Computed values

Calculations on Ho2CTe (P63/mmc) with r2SCAN+rVV10 yield an E_form of -1.14 eV per atom.
Calculations on Na2GaH5 (I41/amd) with HSE06 yield a theoretical electronic band gap of 4.97 eV.
Calculations on orpiment (diarsenic trisulfide) (#14) with r2SCAN+rVV10 yield a bulk modulus K of 21 GPa. When it is measured, the bulk modulus is 13.3 GPa (monoclinic alpha (orpiment), 300 K, high-pressure powder XRD).
With the RPA on formation and cohesion (on r2SCAN's orbitals), we obtain for L10 MnGa (P4/mmm) a cohesive energy in the random-phase approximation of 2.82 eV per atom.
With HSE06, we obtain for chalcopyrite CuBS2 a theoretical smallest direct band-gap energy Eg,dir of 2.76 eV. As measured, it has a band gap of 3.61 eV (powder, UV-Vis diffuse reflectance).
With r2SCAN, we obtain for hexagonal Y5Ir3 (#193) an E_form of -0.78 eV per atom.
Calculations on the (110) tetragonal Sc4NiAu3 surface (#123) (without spin polarization) with r2SCAN yield an electron work function of 3.59 eV.
With r2SCAN+rVV10, we obtain for monoclinic Zn2(BO3)(OH) (#4) a D_calc of 3.86 g/cc, a formation energy with respect to competing phases of 26 meV/atom and an atomization energy per atom of 4.78 eV per atom.
With r2SCAN+rVV10, we obtain for cubic Tl2SnCl6 (thallium hexachlorostannate) (#225) a magnetic moment per atom of 0.00 μB/atom.
Calculations on monoclinic NaLa2RuO6 (#14) with HSE06 yield a theoretical electronic band gap of 2.73 eV.
Calculations on monoclinic Zn2Sn2Sb3P (#5) with r2SCAN+rVV10 yield a magnetic moment per atom of 0.00 μB/atom.
Calculations on the (110) surface of ThRhSb (F-43m) with r2SCAN yield a surface energy of 1.18 J/m².